First-principles data

With SevenNet-l3i5 (machine-learned potential), we obtain for In₆AsN₅ (P31m, trigonal) a bulk modulus B_0 of 102 GPa.

Calculations on HfN (P6̄2m, hexagonal) ((0001)-plane biaxial strain: -3%) with SOGGA yield a calculated E_g of 0.00 eV. In experiments on unstrained HfN (Fm-3m), the band gap is 0 eV (a metal, no gap).

Calculations on Mo3Co4Ni5 (P4/mmm) with LAK (remark: doubtful: it includes the strain energy of another functional's geometry) yield a heat of formation of 0.36 eV atom⁻¹.

With optB88-vdW, we obtain for V5W3Pd4 (I4mm) (I4mm order with 67% unlike pairs) (remark: doubtful: it includes the strain energy of another functional's geometry) an E − E(I4mm order, 50% unlike pairs) of -37.06 meV atom⁻¹.

Calculations on C₆H₂B₂Cl₂Se₄ (P1̄, triclinic) ((001)-plane biaxial strain: -1%) with DFT-LDA yield a conduction-band effective mass of 1.34 m₀.

With DFT (PBEsol), we obtain for PdGa (Pm3̄m, cubic) a D(E) averaged from about 0.2 eV below to about 0.2 eV above E_F of 0.329 states/eV per atom, an average Fermi velocity of 8.905 10⁵ m/s, a Voigt–Reuss–Hill shear modulus of 30.43 GPa, an isotropic Young's modulus in the Voigt–Reuss–Hill (VRH) scheme of 85.90 GPa, a C11 of 182.2 GPa and a C12 of 151.5 GPa.

With DFT (PBEsol), we obtain for Ba₃ZnS₄ (R3̄c, rhombohedral) a min. optical phonon freq. at Γ (imag. as negative) of 63.22 1/cm.

With evGW0@r2SCAN, we obtain for SrCl₂ (P3̄m1, trigonal) a calculated E_g of 8.41 eV. In experiments on SrCl2 (Fm-3m), the band gap is 7.5 eV.

Calculations on wolframite InNbO₄ (uniaxial [010] strain of +1.5%) with PET-OMat-S (machine-learned potential) yield a mean atomic volume of 12.7 Å³ per atom. When unstrained InNbO4 (P2/c) is measured, the volume is 11.96 Å³/atom (diffraction).

With DFT (PBEsol), we obtain for BaRhO₆Br (P312, trigonal) a min. optical phonon freq. at Γ (imag. as negative) of 93.56 1/cm.

Calculations on ordered CuAlSe₀.₅Te₁.₅ (C2, monoclinic) with DFT (r2SCAN) yield a lattice parameter along the a axis of 13.12 Å, a unit-cell edge length b of 5.930 Å, a c-axis lattice parameter of 5.935 Å, a mass density of 5.159 g cm⁻³, a mean distance to the closest neighbouring atom of 2.492 Å and a conventional unit cell angle β of 116.4 degrees.

Calculations on InV₄NiSe₈ (F4̄3m, cubic) with vdW-DF2 (remark: doubtful) yield a heat of formation of -0.60 eV atom⁻¹.